First-principles data

tetragonal Na4B3H12Br [I-42m] by r²SCAN+rVV10 => elastic shear modulus 14 GPa, Young's modulus 36 GPa
cubic Ag4SO4Te [P213] by hybrid DFT (HSE06) => calculated minimum direct band gap 1.75 eV, calculated density 6.21 g/cm3, energy above the convex hull of competing phases -20 meV atom⁻¹
monoclinic TcTa6USr16O24N8 [P2] by DFT (r2SCAN) => formation energy from the elements -2.68 eV atom⁻¹
orthorhombic lanthanum copper magnesium sulfide LaCuMgS3 [Cmcm] by DFT (r2SCAN) => total magnetic moment per atom 0.00 Bohr magnetons per atom
monoclinic Ti2Sc14Mg7Te28Se4 [Cm] by r²SCAN+rVV10 => total magnetic moment per atom 0.00 Bohr magnetons per atom
Ni3Ga2Al [Cmmm] by DFT (r2SCAN) => calculated density 8.00 g/cm3, energy above the convex hull of competing phases 25 meV atom⁻¹, cohesive energy 4.34 eV atom⁻¹, density of states at the Fermi energy 0.39 per eV per atom
tetragonal iridium platinum silicide IrPt3Si2 [P-4m2] by DFT-PBEsol => calculated density 15.38 g/cm3, energy above the convex hull of competing phases -33 meV atom⁻¹, density of states at the Fermi energy 0.15 per eV per atom
NaCl-type strontium monotelluride by DFT (r2SCAN) => formation energy from the elements -2.04 eV atom⁻¹
calcium magnesium orthosilicate olivine by an estimate of Ce³⁺'s light (r²SCAN+U ΔSCF and a learned potential's force constants) => estimated Stokes shift for trivalent cerium 0.30 eV, estimated PL linewidth of each Ce(III) doublet component at T = 300 K 237 meV
PbMg8Si7F48 [R-3] by hybrid DFT (HSE06) => calculated bandgap 6.41 eV
BaPb2O3 [P-3] by vdW-DF-cx => calculated bandgap 2.21 eV
monoclinic MgSi24As28 [C2/m] by r²SCAN+rVV10, with faces that a learned potential relaxed and DFT didn't => nanoparticle formation energy ΔEf at a size of 5 nm, using slab models relaxed only with a machine-learned interatomic potential 0.021 eV atom⁻¹